With r2SCAN+rVV10, we obtain for the (11-20) surface of CuLaTeSe in #156 an E_surf of 0.70 J/m².
With r²SCAN, we obtain for ZnSr₂Ge₂O₇ melilite a volume of 14.8 Å³/atom. In experiments on it, the volume is 14.75 Å³/atom (diffraction).
Calculations on Zn₁₁Na₂S₁₂ in #115 (gap: HSE06, wavelength: 589, thickness: 500) with an independent-particle absorption spectrum (r2SCAN+rVV10, shifted to HSE06's gap) yield a calculated energy of the absorption threshold above the fundamental gap of 0.21 eV, a refractive index at 589 nm of 2.35 and a Δn at 589 nm of 0.001.
With r²SCAN, we obtain for the (60-61) surface of MoNb₂CN₂ in #187 an E_surf of 3.07 J/m².
Calculations on FePd5Pt4Cu2 in P4/mmm with r²SCAN yield a calculated band gap E_g of 0.00 eV.
With r²SCAN, we obtain for Ru₂V₂Ti₃ in #166 a highest magnetic moment on any atom of 0.65 μ_B, a μ_0M of 0.00 T, a magnitude of the spin polarization at the Fermi level of 0.00 % and a magnetic energy difference ΔE = E_other − E_FM (lowest-energy other order) of -14 meV per magnetic atom.
With r2SCANh, we obtain for Mg13BeSn13SiP28 in C2 a net magnetization of 0.00 μ_B/atom.
Calculations on Y₃Ge₅Br in #59 with PBEsol yield a net magnetization of 0.00 μ_B/atom.
Calculations on Be₄SrO₅ in #31 with r²SCAN yield a density ρ of 3.13 g/cc, a formation energy with respect to competing phases of 70 meV atom⁻¹ and an energy of cohesion of 6.04 eV/atom.
Calculations on NbMnLa₂O₆ in #14 with r²SCAN yield a net magnetization of 0.40 μ_B/atom.
With RPBE, we obtain for the (110) surface of Co2GeO6 in P42/mnm a chlorine adsorption energy calculated with the RPBE functional of 0.67 eV.
Calculations on the (010) surface of W₂TlCs₃S₈ in #7 (against: water) with band alignment (HSE06, as a correction to r2SCAN+rVV10) yield a height of the HSE06 conduction band edge above the water reduction level at pH 7 of 0.82 eV, a depth of the valence band edge below the water oxidation level at pH 7 with the HSE06 hybrid functional of 0.84 eV and a HSE06 minimum band-edge margin for overall water splitting at neutral pH of 0.82 eV.
Calculations on the (111) surface of HfSi in #63 with r²SCAN (remark: on (111), nearest to Hf and Si) yield a kinetic barrier to dissociation of surface-bound NH₃ with the r2SCAN meta-GGA of 1.07 eV, an energy of the NH₃ dissociation transition state with the r2SCAN functional of -0.02 eV and a r²SCAN co-adsorption energy of adjacent NH₃ fragments of -0.79 eV.
With HSE06+D3, we obtain for B15PN16 in P63mc a volume of 10.0 Å³/atom.
Calculations on Y₂CaS₂F₄ in #139 with HSE06 yield a calculated direct band gap of 2.70 eV.
Calculations on Bi₂O₃ in #11 with r2SCAN+rVV10 yield a density ρ of 8.27 g/cc and an energy of cohesion of 3.95 eV/atom. As measured, Bi2O3 (P21/c) has a cohesive energy of 1735.6 kJ/mol (298 K, standard enthalpy of atomisation). As measured, Bi2O3 (bismite, P21/c) has a density of 9 g/cm³.
With r²SCAN, we obtain for AuKO in #139 a volume of 21.6 Å³/atom.
With r²SCAN, we obtain for the (111) surface of ordered CuSe₀.₅S₀.₅ in #115 a work function Φ of 5.75 eV.
Calculations on Ni₃Na₂O₇ in #176 with r2SCAN+U (remark: with most of the surface rearranged) yield an average surface energy γ_avg of the Wulff particle of 1.22 J/m², a flatness of the equilibrium crystal shape of 1, a Wulff shape elongation of 1.04, an ECS sphericity of 0.95 and an E_f of a 5 nm nanoparticle of -0.967 eV/atom.
With HSE06, we obtain for AgMg2GaSe4 in Pmn21 a calculated direct band gap of 2.56 eV and a calculated electronic band gap E_g with SOC included of 2.47 eV.
Calculations on RhZnSb in F-43m with r2SCAN+rVV10 yield a net magnetization of 0.00 μ_B/atom.
With r2SCAN+rVV10, we obtain for Mg₂Bi₂Sr₆Te₅ in #166 a volume of 35.3 Å³/atom.
Calculations on the (116) surface of GaFe₉Ge₂ in #139 with RPBE (remark: relaxed again to a c axis 8% longer than its try's) yield an oxygen adsorption energy calculated with the RPBE functional of -0.63 eV, a carbon adsorption energy calculated with the RPBE functional of 1.31 eV and a ΔE_C* − ΔE_O* (RPBE) of 1.94 eV.
With r²SCAN, we obtain for In₂Nb₇C₆ in #164 a density ρ of 7.92 g/cc, an energy of cohesion of 6.94 eV/atom and a DOS at the Fermi level of 0.259 per eV per atom.
With r²SCAN, we obtain for olivine-type Mg₂SiS₄ in #62 a volume of 19.9 Å³/atom.
With r²SCAN, we obtain for TaMnGe in P-62m a bulk elastic modulus of 161 GPa.
Calculations on ZnSe in #223 with HSE06 yield a calculated direct band gap of 2.36 eV and a calculated electronic band gap E_g with SOC included of 2.28 eV. In experiments on ZnSe (F-43m), the band gap is 2.6 eV (0 K) and the band gap is 2.58 eV (298 K).
With r2SCAN with independent particles and HSE06's gap, we obtain for Sn₂GeO₆ in #136 (gap: HSE06, wavelength: 589, thickness: 500) a difference in optical absorption threshold between polarizations of 0.88 eV, an absorption coefficient at 589 nm of 0.00 per μm, a theoretical maximum solar cell efficiency for a film 500 nm thick of 0.5 %, an independent-particle electronic dielectric constant of 3.76 and an Abbe value of 34.4.
With r²SCAN, we obtain for KY4Th3As6Te2 in P63/mmc a net magnetization of 0.00 μ_B/atom.
Calculations on HfScO₂ in #164 with r²SCAN yield a net magnetization of 0.00 μ_B/atom.
With r²SCAN, we obtain for Pd₂RhAs₆ in #14 a shear modulus of 64 GPa and an E of 164 GPa.
With r2SCAN+U, we obtain for Li₂Ni₂S₃O₁₂ in #9 a calculated direct band gap of 4.22 eV.